Calculations on Ti4C2AsP (space group P-6m2) with DFT-r2SCAN yield a lattice constant a of 3.203 Å, a lattice constant c of 11.65 Å, a density of 5.157 g/cm³, a mean distance to the nearest neighbour of 2.269 Å and a shortest distance between two atoms of 2.166 Å.
With DFT-HSE06, we obtain for CoCu₂O₂S₂Sr₂ (100) (space group I4/mmm) (slab thickness = 5.7 Å) (remark: doubtful: it includes the strain energy of another functional's geometry) a surface energy of 0.70 J/m2.
Calculations on Br₆SeTl₂ (101) (space group I4/m) (slab thickness = 11.8 Å) with r2SCAN+rVV10 (remark: doubtful: it includes the strain energy of another functional's geometry) yield a surface energy of 0.14 J/m2.
With PET-MAD-S 1.6 (machine-learned potential), we obtain for the (001) surface of TiMoSi4 (space group C2/m) (21.2 Å film) a surface energy of 1.52 J/m2.
With r2SCAN+rVV10, we obtain for an In_Zn center in Cu₂Se₂SiTe₂Zn (space group C2) (25% In doping) (remark: doubtful) a net spin moment of the cell of 0.333 μB and a largest spin moment on one atom of 0.068 μB.
Calculations on an Al_Pt⁰ center in Al₂Co₂Mo₃Pt (space group Pm) (supercell size: 32 atoms) with optB88-vdW yield a density of states within about 0.4 eV of the Fermi level of 0.940 states/eV per atom, a net spin moment of the cell of 0.009 μB and a largest spin moment on one atom of 0.006 μB.
Calculations on Mn2PtAg (space group F222) with DFT-r2SCAN yield a volume of 15.7 Å³/atom.
With DFT-r2SCAN, we obtain for AlSb (space group P4₂/mnm) a volume of 31.0 Å³/atom. Experimentally, AlSb (F-43m) has a volume of 28.86 Å³/atom (diffraction).
With DFT-HSE06, we obtain for Fe₃Ge₄Mn₄Ni (space group Imm2) (remark: doubtful: it includes the strain energy of another functional's geometry) an energy of mixing from MnFeGe and MnNiGe in the P63/mmc structure of -15.13 meV/atom.
Calculations on GeS (space group Amm2) with rVV10 yield a density of states within about 0.4 eV of the Fermi level of 0.068 states/eV per atom.
Calculations on a (110) film of Nb4W3Mo4 (about 9 Å thick (on the ordered crystal's own axes), with Co for the outermost W) with DFT-PBEsol yield a magnetic moment of 0.07 μB/atom.
Calculations on Pb₆S₅Te (space group P2/m) with DFT-PBEsol (remark: without LO-TO splitting) yield a highest zone-center phonon of 228 cm-1.
Calculations on AgNbRb₂S₄ (space group Fddd) with HISS+SOC yield a computed smallest direct gap of 3.580 eV.
Calculations on a V_Cu⁰ center in Al₆CuRu (space group P2/m) (supercell size: 32 atoms) with DFT-HSE06 yield a density of states within about 0.4 eV of the Fermi level of 0.309 states/eV per atom.
With DFT-r2SCAN, we obtain for C substituting for N (4-fold site) in Hf4N5 (space group I4/m) (1 in 20) a substitution energy of 2.59 eV.
Calculations on the (11-20) surface of SrNiGe2 (space group R-3m) (8.0 Å film) with DFT-HSE06 yield a work function of 3.56 eV.
Calculations on C₃GaNSi₃ (space group Pm) with DFT-PBEsol yield a volume of 10.5 Å³/atom.
Calculations on Bi₂MnSr (space group C2) with DFT-HSE06 yield a computed widest gap near the Fermi level of 0.223 eV, a computed gap between filled and empty levels of 0.223 eV and a largest spin moment on one atom of 4.451 μB. In the lab, Bi2MnSr (I4/mmm) shows an ordered moment of 3.75 μB (for Mn, at 10 K, by neutron diffraction, on a single crystal).
With rMS-RPBEl, we obtain for BaPtSrZn (11-20) (space group R3m) (slab thickness = 8.9 Å) a work function of 2.44 eV.
Calculations on an In_Sc⁰ center (site 2 of 2) in InN₃Sc₂ (space group C2/c) (36-atom supercell, elemental reference states) with r2SCAN+D3(BJ) yield a formation energy of 4.66 eV.
Calculations on PbFCl-type BaClH with DFT-r2SCAN yield a shear modulus (Hill average) of 19.21 GPa, a Young's modulus (Hill average) of 48.89 GPa, an elastic constant C11 of 66.19 GPa, an elastic constant C12 of 20.91 GPa, an elastic constant C13 of 25.92 GPa and an elastic constant C33 of 47.50 GPa.
Calculations on a Cᵢ⁰ center in SnTi₈ (space group I4/mmm) (27-atom cell, Sn-rich growth conditions) with DFT-HSE06 (remark: doubtful: it includes the strain energy of another functional's geometry) yield a formation energy of -2.18 eV.
Calculations on Co₆MgZn₆ (space group C2/m) with DFT-PBEsol yield a lattice constant a of 9.606 Å, a lattice constant b of 8.302 Å and a lattice constant c of 4.810 Å.
With DFT-r2SCAN, we obtain for a Sn_Te center (next to 1 Ti and 2 Zr) in Te₄TiZr (space group P2/m) (1/16 substitution) a density of states within about 0.4 eV of the Fermi level of 0.507 states/eV per atom.